DFT results

DFT-HSE06 gives Mn2WSi [Ama2] a volume of 12.0 Å³ per atom.

DFT-r2SCAN gives InHgBi2Sb2 [Pm] a volume of 30.8 Å³ per atom.

BEEF-vdW gives MgTi2CSn [P4/mmm] a volume of 15.9 Å³ per atom.

MACE-MPA-0 (machine-learned potential) gives CdAl4P4Te [R3m] a volume of 23.0 Å³ per atom.

DFT-PBEsol predicts that AlB2N3 [P-4m2] (at 3 GPa) has a volume of 7.2 Å³ per atom.

WC predicts that CsSr2F5 [I4/mmm] has a volume of 19.5 Å³ per atom.

HISS+SOC predicts that Mg4SnSe2Te3 [R3m] ((0001) in-plane biaxial strain of +2%) has a volume of 25.7 Å³ per atom.

DFT-PBEsol gives KLaAg2I6 [R3] a volume of 37.4 Å³ per atom.

DFT-HSE06 gives Rb2Te (dirubidium telluride) [P4/nmm] a volume of 48.1 Å³ per atom.

DFT-HSE06 predicts that LiAuO2 [C2/m] has a volume of 11.4 Å³ per atom.

DFT-PBEsol predicts that WRuPtPd [Pmmm] has a volume of 14.5 Å³ per atom.

MACE-MPA-0 (machine-learned potential) predicts that TiGeSi [Imm2] (remark: doubtful: it relaxed to a cell whose proportions differ from the given one's by over 8%) has a volume of 15.3 Å³ per atom.

r2SCAN+SOC gives PtAu2Cu4 [I4/mmm] a volume of 15.1 Å³ per atom.

DFT (LDA) gives HgCd3O4 [Pmmm] (+3% uniaxial deformation along [010]) a volume of 13.1 Å³ per atom.

DFT-r2SCAN gives MgHfZnGa [Pmmm] ((010) in-plane biaxial strain of +0.75%) a volume of 17.5 Å³ per atom.

DFT-r2SCAN gives CaTi2Ir2 [I4/mmm] (pressure: 5 GPa) a volume of 18.7 Å³ per atom.

DFT-PBEsol predicts that In4BSb5 [Imm2] has a volume of 30.6 Å³ per atom.

DFT-r2SCAN predicts that Zr5Hg [P4/mmm] has a volume of 22.7 Å³ per atom.

Experimentally, ZnO (P63mc) has a volume of 11.90 Å³/atom (293 K, diffraction). DFT-PBEsol predicts that ZnO (zinc monoxide) [I4cm] has a volume of 13.2 Å³ per atom.

DFT-PBEsol predicts that AuAgSe4 [P2/c] has a volume of 22.2 Å³ per atom.

r2SCAN+rVV10 gives TeSe2 [C2] a volume of 28.9 Å³ per atom.

TM gives marcasite-type ruthenium dinitride a volume of 9.0 Å³ per atom.

Measurements on Pt3In (Pm-3m) find a volume of 15.86 Å³/atom (diffraction). r2SCAN-L predicts that L12 Pt3In [Pm-3m] has a volume of 16.6 Å³ per atom.

As measured, TaSe2 (P63/mmc) at ambient pressure has a volume of 21.67 Å³/atom (diffraction). rev-vdW-DF2 gives 3R-tantalum(IV) selenide [R3m] (pressure: 2 GPa) a volume of 21.1 Å³ per atom.

HSE06+D3(BJ) gives BiSbAs2 [R3m] a volume of 25.9 Å³ per atom.

AM05 gives MoAuZn [P4mm] a volume of 15.1 Å³ per atom.

DFT-PBEsol gives NbCo3Al2 [P4/mmm] a volume of 12.0 Å³ per atom.

r2SCAN+rVV10 gives KNa4CuO2Se [P4/mmm] (-1.5% uniaxial deformation along [001]) a volume of 20.2 Å³ per atom.

DFT-r2SCAN gives BaAuSnGe2 [I4mm] a volume of 24.8 Å³ per atom.

Experimentally, unstrained MoAs2 (C2) has a volume of 16.77 Å³/atom (diffraction). PET-MAD-S 1.6 (machine-learned potential) predicts that MoAs2 (molybdenum diarsenide) [C2/m] ((001) in-plane biaxial strain of -0.8%) has a volume of 17.0 Å³ per atom.

DFT-r2SCAN predicts that half-Heusler HfPtGe [F-43m] has a volume of 19.2 Å³ per atom.

DFT-r2SCAN gives CaPdO3 [P63mc] a volume of 13.4 Å³ per atom.